Formula; Space group; Case; Functional; Remark; Ionization potential [eV]; experiment
NaAgO; F-43m; (1 1 0) surface, 7.9 Å thick film; RPBE; -; 3.24; -
HfSiO4 (hafnium silicate); P-42_1m; (1 0 0) surface, 6.7 Å thick film; revTPSS; -; 7.79; -
skippenite (Bi2Se2Te); R-3m; sheet, 3 layers; HSE06@PBE; -; 5.68; -
CdCl2; R-3m; sheet, 2 layers; r2SCAN+D3(BJ); -; 8.35; -
ZnCl2; Pna21; (100) surface, 12.8 Å film; RPBE; -; 6.83; -
YSc2InN4; I-4m2; (1 0 0) surface, 11.6 Å thick film; PW91; -; 3.50; -
HfPtS4; P2/m; 2D sheet, number of layers: 3; HSE06; doubtful: the cells may differ in a second way, such as a distortion that only some of them made, so their differences needn't come from the stated change; 6.49; -
In2Sb4Se6Te3; -; 2D sheet; HSE06; -; 5.73; -
AgTaO3; R-3c; (11-20) surface, 10.9 Å film; PBEsol; -; 5.68; -
CdI2-type tin diselenide; -; 2D sheet, number of layers: 4; HSEsol; -; 6.43; -
CsGaS2-mC16; C2/c; (0 0 1) surface, 8.3 Å thick film; HSE06; -; 5.94; -
galena (PbS); Fm-3m; (110) surface, 10.6 Å film; HSE06; -; 4.61; PbS (Fm-3m): ionisation energy 5 eV (photoemission threshold)
HfSnO4; Pnc2; (0 1 0) surface, 7.3 Å thick film; r2SCAN; -; 7.95; -
ordered Cd0.5Zn0.5S0.5Se0.5; P3m1; (11-20) surface, 6.2 Å thick film; revPBE; -; 5.90; -
alpha-vanadium pentoxide; Pmmn; (0 1 0) surface, 17.3 Å thick film; r2SCAN; -; 6.92; -
GeSi2; I-4m2; (1 0 0) surface, 7.9-Å-thick slab passivated with hydrogen; PBE; -; 4.67; -
CaCdF4; P4/mmm; (1 0 1) surface, 6.4 Å thick film; PBE; -; 8.01; -
LiCuHf2Se5; Cmcm; sheet, 1 layer; PBEsol; -; 4.59; -
Sn3SiS8; -; sheet; r2SCAN+D3(BJ); -; 6.87; -
MgSnO3 (magnesium metastannate); C2/m; (0 0 1) surface, 12.0 Å thick film; PBEsol; -; 7.12; -
Al4P3As; Cm; (010) surface, 9.8 Å film; PBEsol; -; 5.61; -
ZrS2; Pca21; (100) surface, 9.6 Å film; HSE06; -; 4.76; ZrS2 (P-3m1): ionisation energy 6.9 eV (single crystal, (001) face, photoemission threshold)
ordered Hg0.5Zn0.5S0.5Se0.5; P3m1; (11-20) surface, 8.1 Å thick film; HSE06; -; 6.21; -
Ga2AlSbAs2; P3m1; (11-20) surface, 8.3 Å thick film; PBE+D3; -; 4.90; -